## BaAuH3 in R3m
HSE12s results
computed smallest direct gap: 3.506 eV
reciprocal of the direction-averaged inverse hole effective mass: 1.079 m₀

## alpha-AlF3 in R-3c, No. 167
DFT-LDA results
cell volume per atom: 10.2 A^3/atom
expt.: volume 10.92 Å³/atom (diffraction)

## Ir5Rh in P4/mmm
DFT-LDA results
mean density of states in a window of roughly ±0.2 eV centred on EF: 0.920 states/eV per atom

## alpha-SnO in P4/nmm, No. 129, under uniaxial strain of -3% in the [110] direction
HSE06+D3(BJ) results
computed VBM–CBM gap: 0.00 eV
expt.: unstrained SnO (P4/nmm): band gap 0.7 eV (indirect, approximate)

## YAlH6 in R-3m, No. 166
rSCAN results
remark: doubtful: it includes the strain energy of another functional's geometry
ΔHf: -0.22 eV atom⁻¹

## Sr2OTe in P4/nmm, No. 129
CAM-B3LYP results
computed VBM–CBM gap: 5.64 eV

## SnGe2Si2 in R3m, No. 160
PET-OMAD-S (machine-learned potential) results
lowest zone-center optical phonon frequency (negative if imaginary): 40.12 cm-1
orientation-averaged phonon thermal conductivity at 300 K: 26.55 W/(m K)
lattice thermal conductivity κ⊥ (normal to c) at 300 K: 29.81 W/(m K)
lattice contribution to the c-axis thermal conductivity at 300 K: 20.04 W/(m K)
mean phonon thermal conductivity κph at 300 K, excluding phonon-isotope scattering: 30.55 W/(m K)

## In4GeS3 in I4/mmm, No. 139, under uniaxial strain of -1% in the [100] direction
HSE12 results
cell volume per atom: 21.9 A^3/atom

## CF4 phase II, external pressure of 2 GPa
HSE06+BSE results
Eb (lowest direct exciton): 3.377 eV
lowest bright exciton energy: 9.931 eV
refractive index n at 589 nm with electron-hole interaction: 1.380

## Hf3SSe4Te in P3m1, +1% uniaxial strain along [11-20], other dimensions held
LAK results
mean density of states in a window of roughly ±0.2 eV centred on EF: 0.135 states/eV per atom

## Tl3In2Cl2Br3 in Cm
PET-MAD-S 1.6 (machine-learned potential) results
remark: doubtful: the cell and its end members may not have kept one structure
mixing enthalpy with respect to C2/m Tl5Cl2Br3 and C2/m In5Cl2Br3: -0.776 meV atom⁻¹

## BaNiCuSi in P6_3mc, No. 186
DFT (PBEsol) results
cell volume per atom: 19.9 A^3/atom

## BiNbO4 in C2/c, No. 15, +2% biaxial strain in (001), no Poisson relaxation
LC-ωPBE results
computed VBM–CBM gap: 8.89 eV
expt.: unstrained BiNbO4 (phase not stated): band gap 2.6 eV

## KNa2BiBr6 in R3, No. 146, +1.6% biaxial strain in (0001), no Poisson relaxation
DFT-LDA results
computed smallest direct gap: 3.477 eV

## Rh2Al3 in I4/mmm, No. 139
r²SCAN+SOC results
cell volume per atom: 13.7 A^3/atom

## Ba2La2O2SeS2 in C2/m, No. 12
SevenNet-0 (machine-learned potential) results
VRH shear modulus G: 18.77 GPa
E_Hill: 47.84 GPa
highest Γ-point phonon frequency of the simulation cell: 509.4 cm-1
mixing enthalpy with respect to C2/m Ba2La2O2S3 and C2/m Ba2La2O2Se3: 14.76 meV atom⁻¹
polycrystalline Poisson's ratio ν (Hill average): 0.274
polycrystalline P-wave velocity: 3.521 km s⁻¹